{"compound": "Ni1 Si1 V1", "space_group": "Pnma", "system": "-2% biaxial strain parallel to (010)", "method": "r²SCAN", "density of states N(E) averaged over approximately E_F ± 0.4 eV [states/eV per atom]": 0.748, "strain energy [meV/atom]": 7.555, "mean in-plane normal stress in the tension-positive convention [GPa]": -5.228}
{"compound": "Ge4 Ni7 Pt1", "space_group": "P3̄m1", "method": "r2SCAN+rVV10", "density of states N(E) averaged over approximately E_F ± 0.4 eV [states/eV per atom]": 0.510}
{"compound": "Cu1 Ni2 Ti5", "space_group": "P4₂/mmc", "method": "BEEF-vdW", "density of states N(E) averaged over approximately E_F ± 0.4 eV [states/eV per atom]": 1.551}
{"compound": "Ba3ScMn2O9", "space_group": "P-3m1", "method": "TM", "density of states N(E) averaged over approximately E_F ± 0.4 eV [states/eV per atom]": 0.730, "largest local spin magnetic moment μ_spin [Bohr magnetons]": 2.394}
{"compound": "Co3Zn2Al", "space_group": "I4/mmm", "method": "GGA-PBEsol", "density of states N(E) averaged over approximately E_F ± 0.4 eV [states/eV per atom]": 1.179}
{"compound": "CrGeAl2", "space_group": "I4/mmm", "method": "MS-B86bl", "density of states N(E) averaged over approximately E_F ± 0.4 eV [states/eV per atom]": 0.457, "largest local spin magnetic moment μ_spin [Bohr magnetons]": 2.516}
{"compound": "As1 S4 Y6", "space_group": "Cmcm", "method": "GGA-PBEsol", "density of states N(E) averaged over approximately E_F ± 0.4 eV [states/eV per atom]": 0.574}
{"compound": "cobalt metagermanate", "space_group": "R32", "system": "ferromagnetic configuration", "method": "BEEF-vdW", "density of states N(E) averaged over approximately E_F ± 0.4 eV [states/eV per atom]": 0.393, "spin polarization P close to the Fermi level [%]": -71.76, "largest local spin magnetic moment μ_spin [Bohr magnetons]": 2.583, "observed": "CoGeO3 (C2/c): ordered moment = 4.39 μB (single crystal, for Co, 3 K, single-crystal neutron diffraction)"}
{"compound": "Mg3WNi12", "space_group": "P4/mmm", "method": "GGA-PBEsol", "density of states N(E) averaged over approximately E_F ± 0.4 eV [states/eV per atom]": 0.962, "spin polarization P close to the Fermi level [%]": -30.24, "largest local spin magnetic moment μ_spin [Bohr magnetons]": 0.441}
{"compound": "Br1 Co1 La1 Nb2 O7", "space_group": "P4/mmm", "system": "-0.75% biaxial strain parallel to (001)", "method": "AM05", "density of states N(E) averaged over approximately E_F ± 0.4 eV [states/eV per atom]": 0.388, "spin polarization P close to the Fermi level [%]": -75.49, "largest local spin magnetic moment μ_spin [Bohr magnetons]": 2.504}
{"compound": "Ge1 Hf1 Ru1", "space_group": "Pnma", "system": "+1% biaxial strain parallel to (100)", "method": "optB88-vdW", "density of states N(E) averaged over approximately E_F ± 0.4 eV [states/eV per atom]": 0.428}
{"compound": "B5 Ga1 P6", "space_group": "P3m1", "system": "-3% biaxial strain parallel to (101̄0)", "method": "HSE", "density of states N(E) averaged over approximately E_F ± 0.4 eV [states/eV per atom]": 0.047}